Simulation summary

| compound | space group | functional | mean atomic volume [A^3/atom] | measured |
|---|---|---|---|---|
| MgLu2TiO6 | P4/mmm | PBEsol | 11.0 | - |
| Li3Zn2SbO6 | C2/m | LDA | 9.3 | - |
| barium silicide | P4332 | PET-OMat-S (machine-learned potential) | 25.9 | BaSi2 (P-3m1): volume 25.20 Å³/atom (diffraction) |
| In3NPAs | P3m1 | r2SCAN | 23.0 | - |